| formula | space group | system | theory | remark | result | measured |
|---|---|---|---|---|---|---|
| Ti4GaSn | P-6m2 | -4.5% biaxial strain in the (11-20) plane | PET-OMAD-S (machine-learned potential) | - | V/N 16 Å^3/atom | - |
| GaAlSe3 | Cc | - | LDA | doubtful: it includes the strain energy of another functional's geometry | ΔHf -0.7 eV per atom | - |
| stannite Cu2CdSnTe4 | - | -0.8% uniaxial strain along [001] | PBEsol | without LO-TO splitting | highest-frequency Γ mode without LO–TO splitting 185 cm-1 | unstrained Cu2CdSnTe4 (I-42m): highest zone-centre phonon 196 cm⁻¹ (powder, Raman) |
| RuNbCN | Amm2 | on the lattice of RuMoCN | HISS | - | density of states N(E) averaged over approximately EF ± 0.2 eV 0.340 states/eV per atom | - |
| HgGa4Sb4Te | R3m | +1% uniaxial strain along [11-20] | r2SCAN | doubtful: differences from other cells or methods may come from unequal k-meshes, smearings or other settings | lowest zone-center optical phonon frequency (negative if imaginary) 20.88 cm-1 | - |
| Mn3W3Si2 | R32 | - | HSE06 | - | V/N 13 Å^3/atom | - |
| Rh2CdZn3 | Cmmm | - | HSE06 | - | ΔHf -0.4 eV per atom | - |
| SrZrO3 | R-3c | - | SOGGA11-X | - | calculated smallest direct gap 7.633 eV | - |
| TiRu7 | P-6m2 | - | r2SCAN+D3(BJ) | - | density of states N(E) averaged over approximately EF ± 0.2 eV 0.942 states/eV per atom | - |
| Cd3SSe2 | P3m1 | - | r2SCAN-L | - | ΔHf -0.7 eV per atom | - |
| carborundum | Imm2 | at 8 GPa | r2SCAN | - | calculated band gap Eg 0.4 eV | SiC (4H, P63mc) at ambient pressure: band gap 3.26 eV (indirect) |
| LuAuSSe | R-3m | - | PBEsol | - | lowest zone-center optical phonon frequency (negative if imaginary) -73.74 cm-1 | - |
| Mg2SiS4 | I-42m | - | OFR2 | - | V/N 23 Å^3/atom | - |
| Cs2BaCd2Se4 | C2/m | +1.2% uniaxial strain along [100] | r2SCAN | - | E_strain 0.636 meV per atom; longitudinal stress in uniaxial tension (+) or compression (−) 0.468 GPa | - |
| zinc-blende BeS | F-43m | +2% biaxial strain in the (111) plane, other dimensions held | r2SCAN+D3(BJ) | - | calculated band gap Eg 3.6 eV | unstrained BeS (F-43m): band gap 5.5 eV |
| K2RbYI6 | R3 | - | LDA | doubtful: it includes the strain energy of another functional's geometry | ΔHf -1.8 eV per atom | - |